When ScCuPb (space group Pnma, orthorhombic) is calculated with DFT-r2SCAN, the density is 8.74 g/cm³, the cohesive energy is 3.91 eV/atom and the states at Fermi level is 0.29 per eV per atom.

We ran DFT-PBE on Na₂AuAs (space group Cmcm, orthorhombic) and found that its net magnetic moment is 0.0 μB/atom.

We ran DFT-r2SCAN on Cs₂ThI₃Cl₃ (space group P31m, trigonal) and found that its density is 4.07 g/cm³, its energy above competing phases is 38 meV/atom and its cohesive energy is 3.70 eV/atom.

When Li₂Ni₆B (space group P4/mmm, tetragonal) is calculated with DFT-r2SCAN, the largest atomic moment is 0.77 μB, the magnetisation is 0.28 T, the size of the spin polarisation at Fermi level is 63 % and the lead of parallel spins over the best other order is 9 meV per magnetic atom.

We ran r2SCAN+rVV10 on ordered Sr₀.₇₅Ca₀.₂₅S (space group R-3m, rhombohedral) and found that its net magnetic moment is 0.0 μB/atom.

When BeBO2F (space group P21) is calculated with DFT-PBE, the density is 2.65 g/cm³ and the cohesive energy is 6.18 eV/atom.

We ran r2SCAN+rVV10 on LiMgPS₄ (space group I-4, tetragonal) and found that its net magnetic moment is 0.0 μB/atom.

When lanthanum metaphosphate (LaP₃O₉) (space group C222₁, orthorhombic) is calculated with r2SCAN0, the calculated least direct gap is 8.71 eV, the density is 3.46 g/cm³ and the energy above competing phases is -13 meV/atom. As measured, LaP3O9 (amorphous) has a density of 3.26 g/cm³ (melt-quenched glass).

We ran DFT-PBE on NbMnGe (space group P-62m, hexagonal) and found that its volume is 15 Å³/atom. Measurements on NbMnGe (P-62m) find a volume of 14.94 Å³/atom (diffraction).

We ran LDA against the same mixture on ZrCuSiP (space group P4/nmm, tetragonal) (compare: mixture) and found that its energy in LDA above the mixture of its competing phases is -40 meV per atom.

When rorisite (calcium chloride fluoride) is calculated with r2SCAN+rVV10, the volume is 17 Å³/atom. In experiments on it, the volume is 17.23 Å³/atom (diffraction).

We ran r2SCAN+rVV10 on KReO4 (space group I41/a) and found that its density is 4.91 g/cm³, its energy above competing phases is -206 meV/atom and its cohesive energy is 5.45 eV/atom. Experimentally, it has a density of 4.68 g/cm³ (tetragonal).